According to EAM (force field), tetragonal AlAg₆Co [No. 123] (+1.5% biaxial strain in the (001) plane) has an average volume per atom of 16.4 Å3/atom.

According to r2SCAN, rhombohedral Ti₂ScLiO₆ [No. 146] has an average volume per atom of 10.5 Å3/atom.

At the mTASK level, 4H-SnS2 [P63mc] (+1% uniaxial strain along [11-20]) shows a strong optical absorption onset E_onset at 10 μm⁻¹ of 3.956 eV, a reflectivity at 589 nm of 17.97 %, a real part of the complex refractive index at 589 nm of 2.472, a k at 589 nm of 0.000, a real part of the complex refractive index at 193 nm of 2.673 and a k at 193 nm of 0.882. Experimentally, unstrained SnS2 (P-3m1) has a refractive index of 2.85 (in the basal plane).

At the MACE-MPA-0 (machine-learned potential) level, tetragonal Rh₄HfLa₂Ge₃ [No. 115] (-2% biaxial strain in the (100) plane) shows an energy relative to the unstrained structure of 8.164 meV/atom and a mean in-plane normal stress in the tension-positive convention of -3.455 GPa.

At the r2SCAN level, tetragonal Sn₃AuPd₁₂ [No. 123] (-2% uniaxial strain along [001]) shows a mean transverse strain ε_trans of 0.871 %.

According to r2SCAN, tetragonal Pd₉Fe₇ [No. 139] (remark: not the ground state) has an a of 8.030 Å, a lattice parameter c of 6.987 Å, a ρ_calc of 9.942 g cm⁻³ and an average nearest-neighbor distance of 2.605 Å.

According to PBEsol, monoclinic Ga₃BN₂P₂ [No. 6] has a ρ_calc of 4.572 g cm⁻³, an average nearest-neighbor distance of 1.953 Å, an a of 4.803 Å, a b of 2.695 Å, a lattice parameter c of 8.712 Å and an interaxial angle β in the conventional cell of 93.39 deg.

According to PET-OMat-S (machine-learned potential), Ti3Te4 [R-3] has an average volume per atom of 28.7 Å3/atom.

According to vdW-DF-cx, hexagonal Hg₃Ir₂Sc₃ [No. 189] has an average volume per atom of 19.0 Å3/atom.

At the r2SCAN level, monoclinic Ta₂Se₃ [No. 11] (+0.5% uniaxial strain along [100]) shows a mean density of states in a window of roughly ±0.2 eV centred on E_F of 0.397 states/eV per atom.

According to r2SCAN, tetragonal PtCo₄Ti₅ [No. 123] has an a of 2.973 Å, a lattice parameter c of 15.62 Å, a ρ_calc of 8.063 g cm⁻³ and an average nearest-neighbor distance of 2.600 Å.

According to PBEsol, orthorhombic WVO₄ [No. 26] (on the lattice of TiVO4) has a net spin moment of 0.30 Bohr magnetons per atom.

According to AM05, monoclinic FeKSe₂ [No. 15] (+1.5% biaxial strain in the (001) plane) has a largest single-site spin moment (m_max) of 2.975 μB. In experiments on unstrained FeKSe2 (C2/c), the ordered moment is 3 μB (powder, for Fe, neutron diffraction).

At the r2SCAN level, rhombohedral PbZrMg₂O₆ [No. 146] (+2% biaxial strain in the (0001) plane) shows a m_e* of 0.56 m₀.

At the rVV10 level, triclinic C₁₆H₄Cl₄N₄ [No. 2] (at 0.5 GPa) (remark: doubtful) shows a hole conductivity effective mass (directional harmonic mean) of 1.267 m₀.

At the HSE12s level, Y8C2BiPb3 [Amm2] (+0.8% biaxial strain in the (001) plane) shows a theoretical energy gap of 0.00 eV.